DFT results

DFT (r2SCAN) gives ZrGa3 intermetallic (I4/mmm) an electronic density of states near the Fermi level (within about 0.2 eV) of 0.257 states/eV per atom, a mean magnitude of the group velocity on the Fermi surface of 8.004 10⁵ m/s, a Hill shear modulus of 82.37 GPa, a Hill Young's modulus E_H of 197.7 GPa, a C11 of 200.0 GPa and a C12 of 94.37 GPa.
DFT-PBEsol gives Ti5Au7 intermetallic (C2/m) an electronic density of states near the Fermi level (within about 0.4 eV) of 0.939 states/eV per atom, a near-E_F spin polarization of 0.33 % and a maximum local spin moment of 0.393 μ_B.
r2SCAN+D3(BJ) predicts that sodium iridium sulfide (NaIrS2) (P-3m1) has a V/N of 17.6 Å^3/atom.
WC predicts that TaW2CN2 (P3m1) has an electronic density of states near the Fermi level (within about 0.2 eV) of 0.334 states/eV per atom.
LAK gives Ga2InPAs2 (P3m1) (+3% biaxial strain in the (0001) plane) a theoretical minimum direct band gap of 0.788 eV.
When CrB2 (P6/mmm) is measured, the volume is 7.82 Å³/atom (diffraction). DFT (LDA) gives AlB2-type CrB2 (remark: doubtful) a V/N of 7.2 Å^3/atom.
r2SCAN+SOC predicts that In3P2Sb (I4/mmm) (at 2 GPa) has an electronic density of states near the Fermi level (within about 0.2 eV) of 0.471 states/eV per atom.
DFT (r2SCAN) gives TiNbInC (P-3m1) a V/N of 15.4 Å^3/atom.
PET-MAD-S 1.6 (machine-learned potential) predicts that Sr2PtCd intermetallic (R3m) has an E_f of -0.57 eV/atom.
WC gives Zr2MnCu intermetallic (Immm) an electronic density of states near the Fermi level (within about 0.4 eV) of 0.909 states/eV per atom.
DFT (r2SCAN) gives FePd3Au intermetallic (Cmcm) (cell parameters taken from FePd3Cu) a magnetic moment of 0.83 μB per atom.
r2SCAN+rVV10 gives indium aluminum sulfide (InAlS2) (Ima2) an E_f of -0.99 eV/atom.
rVV10 predicts that Mg6OsS6O2 (I4/mmm) has a maximum local spin moment of 1.433 μ_B.
DFT (r2SCAN) gives Co2PtSnGe (Amm2) (at 6 GPa) an electronic density of states near the Fermi level (within about 0.4 eV) of 0.677 states/eV per atom and a maximum local spin moment of 1.544 μ_B.
DFT-PBEsol gives Fe9Mo3Co2 intermetallic (Amm2) (at 10 GPa) a V/N of 11.3 Å^3/atom.
DFT-PBEsol predicts that manganese silver indium telluride (MnAgIn2Te4) (I-42m) (under biaxial strain of -3% in the (001) plane) has a strain along the (001) plane normal of 4.461 %.
DFT-PBEsol predicts that TaSi2 (C2/m) has an electronic density of states near the Fermi level (within about 0.2 eV) of 0.545 states/eV per atom.
AM05 gives zirconium vanadium boride (Zr2V2B3) (C2/m) (under biaxial strain of +1% in the (010) plane) an electronic density of states near the Fermi level (within about 0.2 eV) of 0.701 states/eV per atom.
SG4 predicts that Cd3Zn2Te4Se (Cm) (at 3 GPa) has a CBM effective mass of 0.07 m_e.
mBEEF gives HfIrSn (P-62m) a V/N of 18.4 Å^3/atom.
hybrid DFT (HSE06) predicts that KBaP (F-43m) has a theoretical minimum direct band gap of 2.033 eV and a directional harmonic mean hole mass ⟨1/m_h*⟩⁻¹ of 1.244 m_e.
hybrid DFT (HSE06) gives barium yttrium titanium oxide (BaYTi2O6) (P4/mmm) an electronic density of states near the Fermi level (within about 0.2 eV) of 0.164 states/eV per atom.
In the lab, MgTe (P63mc) shows a band gap of 3.49 eV (β, wurtzite, direct). DFT-PBEsol predicts that wurtzite MgTe has a theoretical band gap of 2.39 eV.
TM gives VAu intermetallic (Pm-3m) a V/N of 15.9 Å^3/atom.